Computed values

## Cd2SSe (space group P4/mmm)
revPBE results
average volume per atom: 22.7 Å³/atom

## orthorhombic lanthanum ruthenium iron boride (La3Ru4Fe4B6) (space group Fmm2, no. 42)
DFT-PBEsol results
average volume per atom: 12.8 Å³/atom

## tetragonal intermetallic Hf2Cd (space group I4/mmm, no. 139)
PET-OMat-S (machine-learned potential) results
average volume per atom: 22.1 Å³/atom

## cubic caesium arsenide (space group Fm-3m, no. 225), external pressure of 2 GPa
r²SCAN+SOC results
average volume per atom: 38.8 Å³/atom
lab value: Cs3As (P63cm) at ambient pressure: volume 46.77 Å³/atom (293 K, diffraction)

## tetragonal strontium iridium manganese oxide (Sr3IrMnO7) (space group I4mm, no. 107)
PBE+U results
average volume per atom: 13.3 Å³/atom

## trigonal HfSSe (space group P3m1, no. 156)
PET-MAD-S 1.6+D3(BJ) (machine-learned potential) results
average volume per atom: 23.6 Å³/atom

## tetragonal intermetallic LaMnZn2 (space group P4/mmm, no. 123)
DFT-PBEsol results
average volume per atom: 18.4 Å³/atom

## CaCo2O4 (space group Pmmn)
r²SCAN+rVV10 results
average volume per atom: 10.6 Å³/atom

## monoclinic ordered Si0.3Ge0.7 (space group Cm, no. 8)
GFN1-xTB (tight binding) results
average volume per atom: 23.6 Å³/atom

## orthorhombic strontium orthoplumbate (space group Pbam, no. 55), -0.75% uniaxial deformation along [100]
PET-OMat-S (machine-learned potential) results
average volume per atom: 16.2 Å³/atom
lab value: unstrained Sr2PbO4 (Pbam): volume 15.47 Å³/atom (diffraction)

## Ga2AlN3 (space group P3m1), +4.5% biaxial strain in the (0001) plane
MACE-MPA-0+D3(BJ) (machine-learned potential) results
average volume per atom: 11.9 Å³/atom

## LiAgSe (space group P4/nmm), -2% biaxial strain in the (001) plane
DFT-PBEsol results
remark: doubtful: the k-mesh, or the interpolation on it, may be too coarse
average volume per atom: 16.8 Å³/atom

## wurtzite BeS (space group P63mc)
DFT-PBE results
average volume per atom: 14.5 Å³/atom

## Sn3SiO8 (space group R-3), +0.8% biaxial strain in the (0001) plane
DFT-PBEsol results
average volume per atom: 10.2 Å³/atom

## monoclinic yttrium gallium oxide (YGaO3) (space group C2/m, no. 12)
MACE-MPA-0+D3(BJ) (machine-learned potential) results
average volume per atom: 13.7 Å³/atom

## cubic CsPbF3 (space group Pm-3m), -0.75% uniaxial strain along [001]
PET-MAD-S 1.6 (machine-learned potential) results
average volume per atom: 22.4 Å³/atom
lab value: unstrained CsPbF3 (Pm-3m): volume 22.12 Å³/atom (diffraction)

## orthorhombic ordered Ta0.5Nb0.5P (space group Imm2, no. 44), under biaxial strain of +1% in the (010) plane
DFT (LDA) results
average volume per atom: 15.5 Å³/atom

## CoNiAl2 (space group P21)
EAM (force field) results
average volume per atom: 11.7 Å³/atom

## monoclinic calcium magnesium telluride (CaMgTe4) (space group P2_1/c, no. 14)
DFT-PBEsol results
average volume per atom: 32.5 Å³/atom

## cubic intermetallic La3Ga (space group Pm-3m, no. 221)
PET-OMat-S (machine-learned potential) results
average volume per atom: 30.1 Å³/atom

## Li2Pd (space group R3m)
rev-vdW-DF2 results
average volume per atom: 15.6 Å³/atom
lab value: Li2Pd (P6/mmm): volume 14.02 Å³/atom (diffraction)

## cubic perovskite potassium cadmium trifluoride
PBE+D4 results
average volume per atom: 17.6 Å³/atom
lab value: KCdF3 (Pnma): volume 16.13 Å³/atom (diffraction)

## rhombohedral intermetallic PtNi3Al4 (space group R3, no. 146)
DFT (LDA) results
average volume per atom: 12.4 Å³/atom

## 1T-hafnium(IV) selenide (space group P-3m1, no. 164)
vdW-DF-C09 results
average volume per atom: 24.0 Å³/atom

## NaH2AlCO5 (space group Imma)
DFT (LDA) results
average volume per atom: 9.3 Å³/atom
lab value: volume 9.84 Å³/atom (diffraction)

## 211 MAX phase AlTa2C
MACE-MPA-0 (machine-learned potential) results
average volume per atom: 14.4 Å³/atom

## GaAlN2 (space group Cm)
DFT (r2SCAN) results
average volume per atom: 10.9 Å³/atom

## h-boron nitride (space group P6_3/mmc, no. 194), under biaxial strain of +0.75% in the (0001) plane
rev-vdW-DF2 results
average volume per atom: 9.1 Å³/atom
lab value: unstrained BN (P63/mmc): volume 9.04 Å³/atom (diffraction)

## trigonal TiWSSe3 (space group P3m1, no. 156), under biaxial strain of +1% in the (0001) plane
DFT (LDA) results
average volume per atom: 19.7 Å³/atom

## cubic perovskite strontium hafnium oxide
DFT-PBEsol results
average volume per atom: 13.8 Å³/atom

## orthorhombic Al5InP2As4 (space group Pmm2, no. 25), under biaxial strain of -1.2% in the (010) plane
DFT-PBEsol results
average volume per atom: 22.5 Å³/atom

## orthorhombic lead gold zirconium selenide (PbAu2ZrSe4) (space group Imm2, no. 44)
DFT-PBE results
average volume per atom: 27.4 Å³/atom